Computed values

When cubic EuPt$_4$Ge$_{12}$ (space group Im-3) is calculated with DFT-r2SCAN (remark: the magnetic order is undecided), the maximum local magnetic moment is 6.79 μB, the net magnetization is 0.00 T, the absolute spin polarisation at the Fermi level is 0.00 % and the energy advantage of parallel spin alignment over the best alternative arrangement is -3 meV per magnetic atom. We ran DFT-r2SCAN on hexagonal SrNb$_3$O$_6$ (space group P-6) (remark: the magnetic order is undecided) and found that its maximum local magnetic moment is 0.09 μB, its net magnetization is 0.02 T and its absolute spin polarisation at the Fermi level is 23 %. We ran DFT-HSE06 on Ni3V2O8 (space group P21/c) and found that its maximum local magnetic moment is 1.70 μB, its net magnetization is 0.00 T and its energy advantage of parallel spin alignment over the best alternative arrangement is -12 meV per magnetic atom. Measurements on Ni3V2O8 (Cmce) find an ordered moment of 2.4 μB (single crystal, for Ni, 0.1 K, single-crystal neutron diffraction). When tetragonal Ta$_3$Ru$_4$In$_2$ (space group I4/mmm) is calculated with DFT-r2SCAN (remark: the magnetic order is undecided), the maximum local magnetic moment is 0.11 μB, the net magnetization is 0.01 T, the absolute spin polarisation at the Fermi level is 6 % and the energy advantage of parallel spin alignment over the best alternative arrangement is -2 meV per magnetic atom. We ran r2SCAN+U+rVV10 on Sr3CuO2(O2)2 (space group P21/c) and found that its maximum local magnetic moment is 0.58 μB, its net magnetization is 0.00 T and its energy advantage of parallel spin alignment over the best alternative arrangement is -153 meV per magnetic atom. We ran DFT-HSE06 on rhombohedral FeAlCr$_2$O$_6$ (space group R3) and found that its maximum local magnetic moment is 3.95 μB, its net magnetization is 0.00 T and its energy advantage of parallel spin alignment over the best alternative arrangement is -93 meV per magnetic atom. We ran DFT-r2SCAN on Mn6B2C (space group C2/m) (remark: the magnetic order is undecided) and found that its maximum local magnetic moment is 3.13 μB, its net magnetization is 0.43 T, its absolute spin polarisation at the Fermi level is 18 % and its energy advantage of parallel spin alignment over the best alternative arrangement is -59 meV per magnetic atom. When triclinic LiBa$_7$Cu$_4$Ir$_4$O$_{24}$ (space group P1) is calculated with r2SCAN+U, the maximum local magnetic moment is 1.05 μB, the net magnetization is 0.00 T, the absolute spin polarisation at the Fermi level is 0.00 % and the energy advantage of parallel spin alignment over the best alternative arrangement is -18 meV per magnetic atom.